DFT results

- triclinic C11H8Cl2N2O2 (space group P-1): HSE06 calculated smallest direct gap 3.62 eV, calculated energy gap including spin-orbit interaction 3.53 eV
- rhombohedral chromium hexafluoride (space group R-3): HSE06 calculated smallest direct gap 3.45 eV, calculated energy gap including spin-orbit interaction 3.38 eV
- orthorhombic Cr2Se2ICl (space group Pmm2): HSE06 calculated smallest direct gap 0.99 eV, calculated energy gap including spin-orbit interaction 0.80 eV
- rhombohedral TiVF6 (space group R-3): HSE06 calculated smallest direct gap 1.37 eV
- monoclinic Ag2Sc2PuS6 (space group C2/m): HSE06 calculated smallest direct gap 1.56 eV
- tetragonal manganese gallium selenide (space group I-42m): HSE06 calculated smallest direct gap 1.97 eV; vs expt.: MnGa2Se4 (defective chalcopyrite, I-4): band gap 2.67 eV (single crystal, 0 K, temperature-dependent optical absorption)
- tetragonal Mg2RuO4 (space group P4122): HSE06 calculated smallest direct gap 1.14 eV
- monoclinic Sr5PbS6 (space group C2/m): HSE06 calculated smallest direct gap 3.66 eV, calculated energy gap including spin-orbit interaction 3.36 eV, calculated E_g^dir (with SOC) 3.57 eV
- triclinic C21H19N3O4 (space group P1): HSE06 calculated smallest direct gap 4.03 eV, calculated energy gap including spin-orbit interaction 4.01 eV
- Ba2CdB6O12 (space group R-3): HSE06 calculated smallest direct gap 6.73 eV, calculated energy gap including spin-orbit interaction 6.26 eV; vs expt.: band gap 4.59 eV (powder, UV-vis-NIR diffuse reflectance)
- FrRbI2 (space group R-3m): HSE06 calculated smallest direct gap 4.69 eV, calculated energy gap including spin-orbit interaction 4.33 eV, calculated E_g^dir (with SOC) 4.33 eV
- orthorhombic Rb2AsH (space group Cmcm): HSE06 calculated smallest direct gap 1.64 eV, calculated energy gap including spin-orbit interaction 1.64 eV